DFT results

Task: estimate the DFT (r2SCAN) result for La$_{2}$Ir$_{2}$Ga (C2/c).
Answer: mean atomic volume 22.2 Å³ per atom

Task: estimate the r²SCAN+rVV10 result for Rb$_{3}$NaAu$_{2}$Sb$_{2}$ (Pm).
Answer: mean atomic volume 33.8 Å³ per atom

Q: What does DFT (r2SCAN) give for LiPd$_{6}$Si$_{4}$ (P$\bar{6}$m2)?
A: The mean atomic volume is 14.8 Å³ per atom.

Task: estimate the DFT (r2SCAN) result for GdMnFeGe2 (I-4m2).
Answer: mean atomic volume 17.5 Å³ per atom

Task: estimate the DFT (r2SCAN) result for Ca4O3F2 (C2/m).
Answer: mean atomic volume 15.3 Å³ per atom

Task: estimate the DFT (r2SCAN) result for Mg$_{3}$Pd$_{12}$Ag (P4/mmm).
Answer: mean atomic volume 15.2 Å³ per atom

Task: estimate the DFT (r2SCAN) result for Ni5InAl4 (P4/mmm).
Answer: mean atomic volume 12.4 Å³ per atom

Q: What does r²SCAN+U give for CaMo(BO3)2 (C2/c)?
A: The mean atomic volume is 11.1 Å³ per atom.

Q: What does DFT (r2SCAN) give for Fr$_{2}$ZnF$_{6}$ (Fm$\bar{3}$m)?
A: The mean atomic volume is 21.4 Å³ per atom.

Q: What does r²SCAN+U give for MgFe3(P2O7)2 (P21/c)?
A: The mean atomic volume is 10.9 Å³ per atom.

Q: What does DFT (r2SCAN) give for Ti$_{3}$Fe$_{8}$Al (P3m1)?
A: The mean atomic volume is 13.1 Å³ per atom.

Q: What does DFT (r2SCAN) give for Rh$_{2}$Zn$_{11}$ (I$\bar{4}$3m)?
A: The mean atomic volume is 14.0 Å³ per atom.

Task: estimate the DFT (r2SCAN) result for Gd$_{3}$IrGa$_{2}$AlGe$_{2}$ (Amm2).
Answer: mean atomic volume 20.0 Å³ per atom

Q: What does DFT (r2SCAN) give for La$_{2}$FeAuC (P4/mmm)?
A: The mean atomic volume is 21.7 Å³ per atom.

Task: estimate the DFT (r2SCAN) result for Pd$_{3}$RhTe$_{2}$ (Ibam).
Answer: mean atomic volume 18.4 Å³ per atom

Q: What does DFT (r2SCAN) give for Eu$_{2}$CdTl (Fm$\bar{3}$m)?
A: The mean atomic volume is 30.4 Å³ per atom.

Q: What does DFT (r2SCAN) give for Gd(TeO$_{3}$)F (P2$_{1}$/m)?
A: The mean atomic volume is 18.4 Å³ per atom.

Q: What does r²SCAN+rVV10 give for Ta$_{2}$NbMoTe$_{8}$ (Imm2)?
A: The mean atomic volume is 27.0 Å³ per atom.

Task: estimate the DFT (r2SCAN) result for Ti3Ta4Nb4 (C2/m).
Answer: mean atomic volume 17.8 Å³ per atom

Task: estimate the r²SCAN+rVV10 result for SbOF$_{3}$ (P$\bar{1}$).
Answer: mean atomic volume 15.3 Å³ per atom

Q: What does DFT (r2SCAN) give for V2RhPt3 (Pmm2)?
A: The mean atomic volume is 14.3 Å³ per atom.

Task: estimate the DFT (r2SCAN) result for BaLa$_{2}$Co (P$\bar{3}$m1).
Answer: mean atomic volume 37.0 Å³ per atom

Q: What does DFT (r2SCAN) give for SrPd$_{3}$Zn$_{2}$ (P6/mmm)?
A: The mean atomic volume is 18.2 Å³ per atom.

In the lab, CoC4O4·4H2O (C2/c) shows a volume of 9.44 Å³/atom (298 K, diffraction).
Q: What does r²SCAN+U+rVV10 give for CoC$_{4}$O$_{4}$·4H$_{2}$O (C2/c)?
A: The mean atomic volume is 9.1 Å³ per atom.